Task: estimate the r2SCAN meta-GGA result for ordered Sc0.5Ga0.5N [R-3m, rhombohedral] (on the lattice of ScInN2).
Answer: calculated energy gap 1.87 eV

Q: What does GGA-PBEsol give for In3GaAs3Sb [Pm, monoclinic]?
A: The V/N is 28.3 Å^3/atom.

Task: estimate the r2SCAN+rVV10 result for TaSi3C2Ge2 [P3m1, trigonal] (at 4 GPa).
Answer: density of states N(E) averaged over approximately EF ± 0.2 eV 0.220 states/eV per atom

Q: What does PBEsol+D3(BJ) give for GaAl2AsSb2 [Imm2, orthorhombic] (remark: doubtful: it includes the strain energy of another functional's geometry)?
A: The E_form is -0.11 eV per atom.

Q: What does PET-OMat-S+D3(BJ) (machine-learned potential) give for ordered Cd0.5Zn0.5S [P3m1, trigonal] (-2.4% biaxial strain in the (0001) plane)?
A: The strain-induced change in total energy is 9.192 meV/atom and the half-trace of the in-plane stress tensor (compression negative) is -2.841 GPa.

Q: What does GGA-PBEsol give for MnCo2Ge [Fm-3m]?
A: The incompressibility is 226 GPa.

Task: estimate the PET-MAD-S 1.6 (machine-learned potential) result for D022 vanadium trialuminide (+1.2% biaxial strain in the (001) plane).
Answer: strain-induced change in total energy 4.271 meV/atom and half-trace of the in-plane stress tensor (compression negative) 3.908 GPa

Task: estimate the PET-OMAD-S (machine-learned potential) result for Pt3Sb [I4/mmm, tetragonal] (+1.5% shear strain between [100] and [001]).
Answer: strain-induced change in total energy 0.467 meV/atom and shear component of the stress tensor 0.613 GPa

Q: What does HSE06@PBE give for CdZnSSe [Cm, monoclinic] (+3% biaxial strain in the (010) plane, other dimensions held)?
A: The calculated minimum direct energy gap is 1.575 eV.
As measured, Cd0.5Zn0.5S0.5Se0.5 (wurtzite, P63mc) has a band gap of 2.45 eV (film, 300 K, optical transmission).

Task: estimate the r2SCAN meta-GGA result for WC-type niobium nitride (+1% uniaxial strain along [0001]).
Answer: density of states N(E) averaged over approximately EF ± 0.2 eV 0.077 states/eV per atom, strain-induced change in total energy 2.510 meV/atom and applied uniaxial stress (σ > 0 for tension) 7.447 GPa

Task: estimate the r2SCAN meta-GGA result for BaCuVF7 [C2, monoclinic].
Answer: maximum site-projected spin moment 1.810 μ_B

Task: estimate the GGA-PBEsol result for ordered W0.5Mo0.5 [P2/m, monoclinic].
Answer: smallest first-neighbour distance of molybdenum 2.715 Å and maximum first-shell bond length around molybdenum 2.726 Å

Task: estimate the GGA-PBEsol result for ordered Hf0.5Zr0.5N [P-6m2, hexagonal] (-1% biaxial strain in the (0001) plane).
Answer: out-of-plane strain ε⊥ for the (0001) orientation 0.513 %

Q: What does GGA-PBE give for Cs2BrI [P4/mmm] (remark: without LO-TO splitting)?
A: The highest Γ-point phonon frequency is 73 1/cm.

Q: What does GGA-PBEsol give for cesium bismuthide [P6_3/mmc, hexagonal] (remark: doubtful: the average over energy may be far from the value at the Fermi level itself, and can even change the other way)?
A: The density of states N(E) averaged over approximately EF ± 0.2 eV is 0.217 states/eV per atom.

Q: What does GGA-PBE give for FeNi5O6 [C2/m, monoclinic] (remark: not the ground state)?
A: The lattice parameter along the a axis is 15.58 Å, the lattice constant b is 2.997 Å, the unit-cell parameter c is 5.195 Å, the density is 6.441 g/cm³, the nearest-neighbor distance averaged over all atoms is 2.095 Å and the lattice parameter β (conventional cell) is 108.8 deg.

Task: estimate the GGA-PBEsol result for Y2ScInN4 [R3m, rhombohedral] (+0.75% shear strain between [1-100] and [0001]) (remark: doubtful).
Answer: electron effective mass 0.36 m₀

Q: What does DFT-LDA give for InGa2AlAs4 [Cm, monoclinic] (+1.5% uniaxial strain along [001])?
A: The calculated minimum direct energy gap is 0.395 eV.

Task: estimate the GGA-PBE result for a two-dimensional (2D) nanosheet of GeSSe (+3% biaxial strain in its plane) (remark: without LO-TO splitting).
Answer: highest Γ-point phonon frequency 343 1/cm

Task: estimate the PBE+D3(BJ) result for antiperovskite Sr3PbO.
Answer: V/N 27.9 Å^3/atom
When it is measured, the volume is 27.32 Å³/atom (diffraction).

Q: What does GGA-PBE give for ZrHf2O6 [C222, orthorhombic] (remark: doubtful: it includes the strain energy of another functional's geometry)?
A: The E_form is -3.31 eV per atom.

Q: What does PET-OMat-S (machine-learned potential) give for GaAlPSb [Pmm2, orthorhombic]?
A: The V/N is 25.2 Å^3/atom.

Q: What does MACE-MPA-0+D3(BJ) (machine-learned potential) give for Sc2InGaO6 [R3, rhombohedral]?
A: The V/N is 11.5 Å^3/atom.

Q: What does GGA-PBEsol give for magnesium germanium nitride [P3m1, trigonal]?
A: The Voigt–Reuss–Hill shear modulus is 71.72 GPa, the VRH-averaged elastic modulus E is 183.6 GPa, the C11 is 251.1 GPa, the C12 is 98.17 GPa and the C13 is 68.22 GPa.

Q: What does PET-OMat-S (machine-learned potential) give for Ag3CuIn8 [C222] (remark: doubtful: it relaxed to a cell whose proportions differ from the given one's by over 8%)?
A: The V/N is 22.6 Å^3/atom.

Task: estimate the EAM (force field) result for TiTaMo2 [Fm-3m, cubic].
Answer: incompressibility 204 GPa

Q: What does SevenNet-l3i5 (machine-learned potential) give for Nb2O5 [Pmmn] (-1.2% biaxial strain in the (001) plane)?
A: The strain-induced change in total energy is 4.907 meV/atom and the half-trace of the in-plane stress tensor (compression negative) is -4.453 GPa.

Task: estimate the GGA-PBE result for titanium dioxide [Pnma, orthorhombic] (+0.75% shear strain between [100] and [010]).
Answer: calculated energy gap 2.99 eV
As measured, unstrained TiO2 (anatase, I41/amd) has a band gap of 3.2 eV (bulk value).

Q: What does GGA-PBEsol give for zinc-blende InP [F-43m] (+3% biaxial strain in the (001) plane, other dimensions held)?
A: The strain-induced change in total energy is 18.41 meV/atom and the half-trace of the in-plane stress tensor (compression negative) is 3.927 GPa.

Q: What does revPBE give for NbTiGeSi3 [C2] (remark: doubtful: it includes the strain energy of another functional's geometry)?
A: The E_form is -0.47 eV per atom.

Q: What does GGA-PBEsol give for HfMoTi2O8 [Pmmm, orthorhombic]?
A: The E_form is -2.89 eV per atom.

Task: estimate the DFT-LDA result for Ti2P2As3I3 [Cm, monoclinic].
Answer: E_form -0.42 eV per atom